Simulation summary

CaZn2Sb2 (space group No. 164) / HSEsol / calculated least direct gap 0.45 eV / density 5.53 g/cm³ / energy above competing phases -51 meV/atom [observed: band gap 0.26 eV (polycrystal, thermal gap from the Seebeck maximum)]
HgZnIn2Ga2Sn2As2P6 (space group No. 1) / r2SCAN+rVV10 / calculated least direct gap 0.82 eV
W3Se10 (space group No. 5) / HSE06 / calculated least direct gap 1.96 eV / calculated band gap with spin-orbit coupling 1.55 eV
YBi3O6 (space group No. 161) / HSE06 / calculated least direct gap 3.63 eV
pyrochlore Sc2Si2O7 / HSE06 / calculated least direct gap 5.75 eV
Ag2HfTeO6 (space group P-31c) / HSE06 / calculated least direct gap 1.84 eV
Rb2CaCdF6 (space group No. 127) / r2SCAN / calculated least direct gap 4.79 eV
Ba2(O2)(OH)2 (space group C2/m) / HSE06 / calculated least direct gap 5.06 eV
Hf2O3Te (space group P21/c) / HSE06 / calculated least direct gap 1.95 eV
Na2MgAl10O16F2 (space group No. 156) / HSE06 / calculated least direct gap 5.87 eV
Ag2PbAl2Sn3S8 (space group No. 4) / HSE06 / calculated least direct gap 2.52 eV / calculated band gap with spin-orbit coupling 2.18 eV
K3CuGeSi3 (space group No. 31) / HSE06 / calculated least direct gap 1.72 eV / calculated band gap with spin-orbit coupling 1.58 eV